Calculated properties

PBE gives Mg$_2$SiO$_4$ (Fd$\bar{3}$m) (shear strain of +1.8% between the [001] and [110] directions) (remark: without LO-TO splitting) a maximum zone-center phonon frequency (no LO-TO splitting) of 793 cm⁻¹. As measured, unstrained Mg2SiO4 (spinel, Fd-3m) has a highest zone-centre phonon of 837 cm⁻¹ (powder, micro-Raman).

PBEsol predicts that VMoN2 (P-3m1) (remark: without LO-TO splitting) has a maximum zone-center phonon frequency (no LO-TO splitting) of 644 cm⁻¹.

optB88-vdW gives CdCN$_2$ (R$\bar{3}$m) (remark: without LO-TO splitting) a maximum zone-center phonon frequency (no LO-TO splitting) of 1975 cm⁻¹.

WC gives NaCuH$_2$Te$_2$ (Pccm) (remark: without LO-TO splitting) a maximum zone-center phonon frequency (no LO-TO splitting) of 1827 cm⁻¹.

MACE-MPA-0 (machine-learned potential) predicts that HfZrO$_4$ (P$\bar{4}$m2) (-1.5% (001) biaxial strain) (remark: without LO-TO splitting) has a maximum zone-center phonon frequency (no LO-TO splitting) of 662 cm⁻¹.

PBEsol predicts that cubic SrCl$_2$ (+2% (001) biaxial strain) (remark: without LO-TO splitting) has a maximum zone-center phonon frequency (no LO-TO splitting) of 184 cm⁻¹.

PBEsol gives hexagonal LaBr$_3$ (P6$_3$/m) (+2.4% (0001) biaxial strain) (remark: without LO-TO splitting) a maximum zone-center phonon frequency (no LO-TO splitting) of 152 cm⁻¹.

PBEsol predicts that PbSnMoO6 (P312) (remark: without LO-TO splitting) has a maximum zone-center phonon frequency (no LO-TO splitting) of 718 cm⁻¹.

PBEsol gives SnSi2O6 (C2/c) (+1% biaxial strain in the (100) plane, other dimensions held) (remark: without LO-TO splitting) a maximum zone-center phonon frequency (no LO-TO splitting) of 1077 cm⁻¹.

PBEsol gives CdVO3 (Cmmm) (remark: without LO-TO splitting) a maximum zone-center phonon frequency (no LO-TO splitting) of 858 cm⁻¹.

PBEsol predicts that ScInAlN$_3$ (P3m1) (at the lattice parameters of ScInGaN$_3$) (remark: without LO-TO splitting) has a maximum zone-center phonon frequency (no LO-TO splitting) of 635 cm⁻¹.

SevenNet-l3i5 (machine-learned potential) gives SrAuBi (P6$_3$/mmc) (+1% (10$\bar{1}$0) biaxial strain, out-of-plane dimension fixed) (remark: without LO-TO splitting) a maximum zone-center phonon frequency (no LO-TO splitting) of 87 cm⁻¹.